{"compound": "hexagonal HfZrCS", "space_group": "P-6m2", "method": "N12", "ΔEf [eV atom⁻¹]": -1.39}
{"compound": "triclinic Ni2GaSiGe2", "space_group": "P1", "method": "PET-OMat-S (machine-learned potential)", "ΔEf [eV atom⁻¹]": -0.26}
{"compound": "tetragonal BaNiRuGe2", "space_group": "I-4m2", "method": "r²SCAN", "ΔEf [eV atom⁻¹]": -0.53}
{"compound": "monoclinic Ca2Mg4Se3S3", "space_group": "P2/m", "system": "1/1 superlattice", "method": "HSE", "ΔEf [eV atom⁻¹]": -1.70}
{"compound": "Ni3HgAl2", "space_group": "P4/mmm", "method": "r²SCAN", "ΔEf [eV atom⁻¹]": -0.39}
{"compound": "hexagonal CaFe2Ni3", "space_group": "P6/mmm", "method": "TPSS", "remark": "doubtful: it includes the strain energy of another functional's geometry", "ΔEf [eV atom⁻¹]": 0.03}
{"compound": "monoclinic Hf2ZrTiN2", "space_group": "Pm", "system": "1/1 superlattice", "method": "HSE", "ΔEf [eV atom⁻¹]": -1.28}
{"compound": "Sc6Ru4FeCo", "space_group": "P4/mmm", "system": "1 + 1 superlattice", "method": "GGA-PBEsol", "ΔEf [eV atom⁻¹]": -0.41}
{"compound": "tetragonal FePtNiCu", "space_group": "I-4m2", "method": "GGA-PBEsol", "ΔEf [eV atom⁻¹]": -0.13}
{"compound": "cubic SnS2", "space_group": "Fd-3m", "method": "LDA", "remark": "doubtful: it includes the strain energy of another functional's geometry", "ΔEf [eV atom⁻¹]": -0.52, "experiment": "SnS2 (P-3m1): formation enthalpy = -150 kJ/mol (298 K, thermochemical tables)"}
{"compound": "Hf2GaC", "space_group": "R3m", "method": "GGA-PBEsol", "ΔEf [eV atom⁻¹]": -0.78}
{"compound": "tetragonal SrMg2SnGe", "space_group": "I4mm", "system": "1/1 superlattice", "method": "PET-OMat-S (machine-learned potential)", "ΔEf [eV atom⁻¹]": -0.44}
{"compound": "TaNbIr6", "space_group": "P-3m1", "system": "2 + 2 superlattice", "method": "PET-OMat-S (machine-learned potential)", "ΔEf [eV atom⁻¹]": -0.64}
{"compound": "orthorhombic Zr6Si2BC", "space_group": "Amm2", "system": "2/2 superlattice", "method": "r2SCAN-L", "remark": "doubtful: it includes the strain energy of another functional's geometry", "ΔEf [eV atom⁻¹]": -0.74}
{"compound": "monoclinic ScInTeSe", "space_group": "Pm", "system": "2/2 superlattice", "method": "GGA-PBEsol", "ΔEf [eV atom⁻¹]": -0.96}
{"compound": "trigonal CsAlAsH", "space_group": "P3m1", "method": "GGA-PBEsol", "ΔEf [eV atom⁻¹]": -0.44}
{"compound": "Mo3WS4Se4", "space_group": "Pm", "method": "LDA", "remark": "doubtful: it includes the strain energy of another functional's geometry", "ΔEf [eV atom⁻¹]": -0.90}
{"compound": "orthorhombic Sc2Zr3Ti3P4", "space_group": "Pmm2", "system": "1/1 superlattice", "method": "r²SCAN", "ΔEf [eV atom⁻¹]": -1.14}
{"compound": "monoclinic Ga2Bi2SeS", "space_group": "Cm", "system": "1/1 superlattice", "method": "MS0", "remark": "doubtful: it includes the strain energy of another functional's geometry", "ΔEf [eV atom⁻¹]": -0.30}
{"compound": "orthorhombic CaMgSn2O6", "space_group": "Amm2", "system": "1/1 superlattice", "method": "GGA-PBEsol", "ΔEf [eV atom⁻¹]": -2.16}
{"compound": "Ga2SnBi2", "space_group": "I4/mmm", "method": "GGA-PBEsol", "ΔEf [eV atom⁻¹]": 0.08}
{"compound": "TiCl2Br2", "space_group": "P2/c", "method": "r2SCAN+D3(BJ)", "ΔEf [eV atom⁻¹]": -1.71}
{"compound": "cubic NaSrHgBi", "space_group": "F-43m", "method": "PET-MAD-S 1.6 (machine-learned potential)", "ΔEf [eV atom⁻¹]": -0.69}
{"compound": "orthorhombic HfTi2N", "space_group": "Cmc2_1", "method": "GGA-PBEsol", "ΔEf [eV atom⁻¹]": -1.04}